When Nb2TiC3 [Immm, No. 71] is calculated with r²SCAN, the atomic volume is 10.9 Å³/atom.
We ran HSE06 on ordered Cd0.5Zn0.5SiAs2 [I-4, No. 82] and found that its atomic volume is 22.8 Å³/atom.
We ran optB86b-vdW on GeSiSe3 [C2/m, No. 12] and found that its atomic volume is 24.9 Å³/atom.
We ran HSE06 on CdLuCsTe3 [Cmcm, No. 63] and found that its atomic volume is 37.9 Å³/atom. Measurements on it find a volume of 36.40 Å³/atom (293 K, diffraction).
We ran HSE06 on Ga2S3 [R-3c, No. 167] and found that its atomic volume is 18.1 Å³/atom. Experiment gives Ga2S3 (Cc) a volume of 21.34 Å³/atom (294 K, diffraction).
When Sc3MgCo2 [R-3m] is calculated with r²SCAN, the atomic volume is 18.1 Å³/atom.
When CoAs2O4 [P42/mbc] is calculated with r2SCAN+U, the atomic volume is 14.2 Å³/atom.
When hexagonal Li2O2 is calculated with r²SCAN, the atomic volume is 8.0 Å³/atom. In experiments on it, the volume is 8.37 Å³/atom (diffraction).
We ran r²SCAN on Ra2CoNi4Ge4 [C2/m] and found that its atomic volume is 20.1 Å³/atom.
We ran r²SCAN on Cu2CeSi2 [I4/mmm, No. 139] and found that its atomic volume is 16.4 Å³/atom. Experiment gives it a volume of 16.59 Å³/atom (198 K, diffraction).
We ran r²SCAN on Hf2Zr2O [P-3m1] and found that its atomic volume is 18.7 Å³/atom.
When LaThCo4 [R3m] is calculated with r²SCAN, the atomic volume is 16.4 Å³/atom.
We ran r2SCAN+rVV10 on PdHgTeO6 [P-31c, No. 163] and found that its atomic volume is 12.7 Å³/atom.
We ran r2SCAN+rVV10 on MgHgZn2Te4 [I-42m] and found that its atomic volume is 30.9 Å³/atom.
When W7Hf [Im-3m, No. 229] is calculated with r²SCAN, the atomic volume is 16.3 Å³/atom.
We ran r2SCAN+rVV10 on sphalerite-type CdSe and found that its atomic volume is 28.4 Å³/atom. Measurements on CdSe (P63mc) find a volume of 28.05 Å³/atom (diffraction).
When TiZn2Sn [P4/mmm] is calculated with r²SCAN, the atomic volume is 16.6 Å³/atom.
We ran r²SCAN on Hg2Ag7Mg3 [P4/mmm, No. 123] and found that its atomic volume is 18.3 Å³/atom.
We ran r²SCAN on GaNi2Y [Pmma, No. 51] and found that its atomic volume is 16.0 Å³/atom.
When Ba4AsS2 [Cmcm] is calculated with r²SCAN, the atomic volume is 37.1 Å³/atom.
We ran r2SCAN+rVV10 on Rb2Ge2Se5 [C2/c] and found that its atomic volume is 32.1 Å³/atom.
We ran r²SCAN on Cr2V3 [I4/mmm, No. 139] and found that its atomic volume is 12.6 Å³/atom.
We ran r2SCAN+rVV10 on Er4RhTe3 [P2/c] and found that its atomic volume is 27.5 Å³/atom.
We ran r²SCAN on Ga8Co3Y3 [Immm, No. 71] and found that its atomic volume is 17.0 Å³/atom.
When VBa3O6 [Cmc21, No. 36] is calculated with r2SCAN+U, the atomic volume is 19.8 Å³/atom.
We ran r2SCAN+U on K2NiF4-type CrSr2O4 and found that its atomic volume is 13.1 Å³/atom. In the lab, CrSr2O4 (Pna21) shows a volume of 14.80 Å³/atom (diffraction).
When YInS3 [P21/m] is calculated with r2SCANh, the atomic volume is 27.8 Å³/atom.
We ran r²SCAN on Fe2Co13 [P-1] and found that its atomic volume is 10.9 Å³/atom.
When V4Sr4O11 [Pm, No. 6] is calculated with HSE06, the atomic volume is 12.4 Å³/atom.
When Zr2CN [R-3m, No. 166] is calculated with r²SCAN, the atomic volume is 12.6 Å³/atom.
We ran r²SCAN on AlCo3Mn2 [Cmmm, No. 65] and found that its atomic volume is 11.4 Å³/atom.
When Li2Ca4Si4O13 [P-1] is calculated with r²SCAN, the atomic volume is 12.3 Å³/atom.